r²SCAN+D3(BJ) gives strontium dialuminate (space group #15) a theoretical largest gap near E_F of 4.486 eV and a theoretical highest occupied to lowest unoccupied eigenvalue gap of 4.486 eV. Measurements on SrAl4O7 (C2/c) find an optical gap of 5.11 eV (powder, doped with 15% Dy3+, combustion synthesis, UV absorption).

HSE06 gives Ga2HgSe2Te2 (space group #5) a theoretical largest gap near E_F of 1.453 eV and a theoretical highest occupied to lowest unoccupied eigenvalue gap of 1.453 eV.

HSE06 gives Cu_i (q = 0) in AlInCaF6 (space group #149) (27-site supercell) a theoretical largest gap near E_F of 2.024 eV, a theoretical highest occupied to lowest unoccupied eigenvalue gap of 1.030 eV, a cell spin magnetic moment of 1 μB and a largest atomic spin magnetic moment of 0.185 μB.

PBEsol predicts that K_i (q = 0) in KHBrI (space group #6) (48-site supercell) (remark: doubtful: the moment doesn't fit the electron count, so bands are partly filled on this k-mesh) has a theoretical largest gap near E_F of 3.613 eV and a theoretical highest occupied to lowest unoccupied eigenvalue gap of 0.000 eV.

HSE06 predicts that In_Mn (6-fold site) in SnHfMn2O6 (space group #146) (on 1 of 8 sublattice sites) (remark: doubtful: the moment doesn't fit the electron count, so bands are partly filled on this k-mesh) has a theoretical largest gap near E_F of 2.725 eV, a theoretical highest occupied to lowest unoccupied eigenvalue gap of 0.000 eV, a cell spin magnetic moment of 4.25 μB and a largest atomic spin magnetic moment of 4.561 μB.

B1WC gives In2V2O7 (space group C2/m) a theoretical largest gap near E_F of 2.093 eV and a largest atomic spin magnetic moment of 1.040 μB.

PBEsol predicts that Ge9Si5 (space group Cm) has a theoretical largest gap near E_F of 0.400 eV and a theoretical highest occupied to lowest unoccupied eigenvalue gap of 0.400 eV.

HSE06 predicts that Ar_i (q = 0) in BiNa2Cs (space group #166) (32-site supercell) has a theoretical largest gap near E_F of 0.426 eV and a theoretical highest occupied to lowest unoccupied eigenvalue gap of 0.426 eV.

DD-RSH-CAM gives Ir_Ge in LT-PtTiGe (on 1 of 8 sublattice sites) (remark: doubtful: the moment doesn't fit the electron count, so bands are partly filled on this k-mesh) a theoretical largest gap near E_F of 0.368 eV, a theoretical highest occupied to lowest unoccupied eigenvalue gap of 0.000 eV, a cell spin magnetic moment of 0.750 μB and a largest atomic spin magnetic moment of 0.818 μB.

HSE06 predicts that P_Si (site 5 of 7) in SnSi7 (space group #10) (on 1 of 28 sublattice sites) has a theoretical largest gap near E_F of 0.245 eV and a theoretical highest occupied to lowest unoccupied eigenvalue gap of 0.000 eV.

PBEsol gives Re substituting for Mn in NaMnO4 (space group P21/c) (1 in 4) a theoretical largest gap near E_F of 2.083 eV and a theoretical highest occupied to lowest unoccupied eigenvalue gap of 2.083 eV.

r2SCAN predicts that Mo_Cd in cadmium cyanamide (space group #166) (on 1 of 8 sublattice sites) (remark: doubtful: the moment doesn't fit the electron count, so bands are partly filled on this k-mesh) has a theoretical largest gap near E_F of 1.317 eV and a theoretical highest occupied to lowest unoccupied eigenvalue gap of 0.000 eV.

r²SCAN+D3(BJ) gives barium indate (space group #25) a theoretical largest gap near E_F of 0.901 eV and a theoretical highest occupied to lowest unoccupied eigenvalue gap of 0.901 eV. Measurements on Ba2In2O5 (Ima2) find an optical gap of 2.94 eV (at an unstated temperature, by diffuse reflectance spectroscopy, on a polycrystal).

HSE06 gives O_P (site 1 of 3) in AlB4P3As2 (space group #160) (on 1 of 12 sublattice sites) a theoretical largest gap near E_F of 1.012 eV and a theoretical highest occupied to lowest unoccupied eigenvalue gap of 0.000 eV.

DD-r²SCANH gives Pb_Ba (8-fold site) in Sc2Ba2O5 (space group #123) (on 1 of 8 sublattice sites) a theoretical largest gap near E_F of 3.826 eV and a theoretical highest occupied to lowest unoccupied eigenvalue gap of 3.826 eV.

HSE06 gives Ga substituting for Sn in Ta2SnO6 (space group C2/c) (1 in 4) a theoretical largest gap near E_F of 1.731 eV, a theoretical highest occupied to lowest unoccupied eigenvalue gap of 1.731 eV, a cell spin magnetic moment of 1 μB and a largest atomic spin magnetic moment of 0.191 μB.